Computed values

At the PBEsol level, ScAlTa2O8 (P2) shows a volume per atom of 10.8 Å³/atom.
According to r²SCAN, ordered Hf₀.₅Ti₀.₅N (P-6m2, No. 187) has a density of states within about 0.2 eV of the Fermi energy of 0.263 states/eV per atom.
At the HSE06 level, silicon carbide (P3m1, No. 156) shows a calculated band gap Eg of 2.69 eV. Experiment gives SiC (α, P63mc) a band gap of 3.0 eV (300 K).
At the PBE level, Cu1 Ta1 (Pm-3m, No. 221) shows a volume per atom of 15.2 Å³/atom.
According to PBEsol, B4 N3 P1 (Cm, No. 8) has a bulk modulus B0 of 284 GPa.
According to PBEsol, As2 Ta1 W1 (Pmm2, No. 25) (-3.6% isotropic strain within the (100) plane) has a volume per atom of 15.9 Å³/atom.
At the PBEsol level, tin monosulfide (P-6m2, No. 187) shows a volume per atom of 23.3 Å³/atom. In experiments on SnS (Pnma), the volume is 24.31 Å³/atom (diffraction).
At the PET-OMat-S (machine-learned potential) level, Hf1 N3 Ti1 Zr1 (C2/m, No. 12) shows a lowest ω_opt(Γ) (< 0 if imaginary) of 119.8 cm⁻¹.
According to r²SCAN, dicesium trisulfide (Cmc2₁, No. 36) has a hole eff. mass (directional harmonic avg.) of 3.744 mₑ.
At the rigid-ion Morse (force field) level, Ba3ZrTi2O9 (Cmmm) (+0.8% uniaxial strain along [100]) shows a volume per atom of 13.5 Å³/atom.
At the r²SCAN level, Nb1 O8 Ta1 Y2 (C2, No. 5) shows a formation enthalpy of -3.56 eV atom⁻¹.
At the LDA (VWN) level, Ga1 In1 N4 Sc1 Y1 (P2/m, No. 10) ([100] axis strained by +1.6%, remaining dimensions unchanged) shows a calculated band gap Eg of 0.15 eV.
At the revPBE level, Ga1 N2 Y1 (P3m1, No. 156) shows a calculated band gap Eg of 0.90 eV.
At the MACE-MPA-0 (machine-learned potential) level, In1 O6 Sr2 V1 (Fm-3m, No. 225) (+1.5% shear deformation between [110] and [001]) shows an energy difference ΔE with respect to the unstrained lattice of 0.549 meV/atom and a tangential stress of 0.899 GPa.
According to rSCAN, thallium tetrafluoroaluminate (C2/c, No. 15) has a calculated band gap Eg of 4.83 eV.
According to PBEsol, Al3 N2 P1 (P3m1, No. 156) (remark: doubtful) has a ρ0 × λ (∥ c) of 50.79 10⁻¹⁶ Ω m².